Calculated properties

AuIn2Sc3 (101) surface (space group P4/mmm), 12.7 Å film by DFT-HSE06 (remark: doubtful: it includes the strain energy of another functional's geometry) → surface energy 1.30 J/m2
LaPPt2Sn (110) surface (space group P4/nmm), 6.7 Å film by DFT-HSE06 → work function 4.01 eV
Co7Ti2 (001) surface (space group Fmmm), 5.8 Å film by DFT-PBEsol (remark: doubtful) → net magnetic moment 0.90 μB/atom
GaInTe2 (space group P-3m1), atomically thin sheet, 2 layers by HISS → ionization energy 5.63 eV
Ag7Sn (space group Fm-3m), Ge substituting for Sn, 1 in 4 by DFT-HSE06 → substitution energy 0.56 eV
CGaTi2 MAX phase (space group P6_3/mmc), B_C, 1 in 8 by vdW-DF-cx → density of states within about 0.4 eV of the Fermi level 0.415 states/eV per atom
Al4Cu2Ir2Ru (space group C2), Mn_Ru, 1 in 4 by HISS → density of states within about 0.4 eV of the Fermi level 0.363 states/eV per atom, spin polarisation near the Fermi level -5.70 %, net spin moment of the cell 6.862 μB, largest spin moment on one atom 3.834 μB
Ag2BGaS4 (space group I-4) by DFT-r2SCAN → volume 18.8 Å³/atom
As4CrMo (space group Cm) by PET-OMat-S (machine-learned potential) → formation energy -0.18 eV/atom
delafossite ScAgO2 (space group R-3m), (11-20) surface, 9.6 Å film by r²SCAN+D3(BJ) → surface energy 1.38 J/m2
Mo5Ta3 (space group Cmmm) by DFT-r2SCAN → density of states within about 0.4 eV of the Fermi level 0.544 states/eV per atom
B4Co4Fe3Ni (space group Cm), Mn_Fe (next to 4 B, 5 Co, 3 Fe and 3 Ni), 1 in 9 by r²SCAN+rVV10 → density of states within about 0.4 eV of the Fermi level 0.498 states/eV per atom, spin polarisation near the Fermi level -49.75 %, net spin moment of the cell 39.53 μB, largest spin moment on one atom 2.993 μB
Ag4Sc5Zr (space group P4/mmm) by PET-MAD-S 1.6 (machine-learned potential) → volume 20.8 Å³/atom
L10 PtV by DFT-PBEsol → lattice constant a 2.670 Å, lattice constant c 3.861 Å, density 14.84 g/cm³, mean distance to the nearest neighbour 2.670 Å, mean distance from V to its 12 nearest neighbours 2.690 Å; vs experiment: a = 2.694, c = 3.88 Å (diffraction)
Al3CoIrRh (space group P4mm) by PBEsol+SOC → net magnetic moment 0.04 μB/atom
SrPbScBiO6 (space group R3) by DFT-HSE06 → hole mass (harmonic mean over directions) 1.533 m_e
CrV5 (space group P6_3/mmc) by SevenNet-0 (machine-learned potential) → volume 13.4 Å³/atom
Ag2AsS4Tl (010) surface (space group I222), 13.6 Å film by HISS (remark: doubtful: the cells may differ in a second way, such as a distortion that only some of them made, so their differences needn't come from the stated change) → computed band gap 2.46 eV
CuNi3P4Sr2 (space group P-4m2), neutral Ni_P (site 2 of 3), 30-atom cell by DFT-HSE06 → density of states within about 0.4 eV of the Fermi level 0.339 states/eV per atom
alpha-NiS (space group P63/mmc), (10-10) surface, 11.8 Å film by PET-MAD-S 1.6 (machine-learned potential) → surface energy 0.44 J/m2
LiNaS4Ta2 (space group P-3m1), neutral V_Li, 72-atom cell, from the pure elements by DFT-r2SCAN → formation energy 1.53 eV
MgYHgTl (space group F-43m), (110) surface, 7.6 Å film by DFT-PBEsol → mean distance to the nearest neighbour 3.052 Å, distance between the film's outermost nuclei 5.757 Å, shortest distance between two atoms 3.032 Å
NbZr2, slab cut parallel to the (100) plane, about 8 Å thick, with V for the outermost Nb by DFT-PBEsol → work function 3.41 eV
C3O3Rb (space group C2/m), neutral C_i, 28-atom cell by BLYP → computed widest gap near the Fermi level 0.569 eV, computed gap between filled and empty levels 0.395 eV
Ga4Pt6Sr (space group P-6m2), Pb_Ga (9-fold site), 1 in 12 by DFT-r2SCAN → lattice constant a 7.382 Å, lattice constant c 4.004 Å, mean distance from the doped site to its 9 nearest neighbours 2.758 Å, change in volume per atom 2.655 %
Al2GaMg2 (001) surface (space group P2/m), 20.7 Å film by MS-B86bl → work function 3.85 eV
GaAlNAs (space group P2221), (110) surface, 7.1 Å film by HSEsol → computed band gap 1.41 eV
B20 NiSi (space group P2_13), Ag_Si, 1 in 16 by DFT-r2SCAN → density of states within about 0.4 eV of the Fermi level 0.296 states/eV per atom
Cd3S3TeZn (space group Cm), Mn_Zn, 1 in 4 by DFT-r2SCAN → lattice constant a 15.59 Å, lattice constant b 4.189 Å, lattice constant c 7.241 Å, mean distance from the doped site to its 4 nearest neighbours 2.530 Å, change in volume per atom 0.570 %
AsPSc2 (space group P6_3/mmc), neutral V_Sc, 32-atom cell by DFT-r2SCAN → density of states within about 0.4 eV of the Fermi level 0.272 states/eV per atom
HfO2 (space group P4/nbm) by B3PW91 → computed band gap 6.10 eV; vs experiment: HfO2 (phase not stated): band gap = 5.8 eV
PdZn5 (space group Amm2) by DFT-PBEsol → computed band gap 0.00 eV